Simulation summary

crystal & space group & theory & average volume per atom [Å^3/atom] & lab value \\
\hline
Ag$_{8}$In$_{7}$RhTe$_{8}$Se$_{8}$ & C2 & r2SCAN+rVV10 & 29.3 & - \\
NiTa2O6 & P42/mnm & r²SCAN & 11.3 & volume = 11.33 Å³/atom (diffraction) \\
DyPdTl & P$\bar{6}$2m & r²SCAN & 21.9 & volume = 21.39 Å³/atom (diffraction) \\
Ga$_{4}$AsSe$_{3}$ & I4/mmm & r2SCAN+rVV10 & 19.7 & - \\
Nb$_{4}$Fe$_{4}$Si$_{7}$ & I4/mmm & r²SCAN & 13.2 & - \\
CaMgS$_{2}$ & P3m1 & r²SCAN & 23.5 & - \\
KSn2Se4 & Cm & r2SCAN+rVV10 & 32.4 & - \\
orthorhombic strontium stannate & Pnma & r2SCAN+rVV10 & 13.1 & volume = 13.13 Å³/atom (diffraction) \\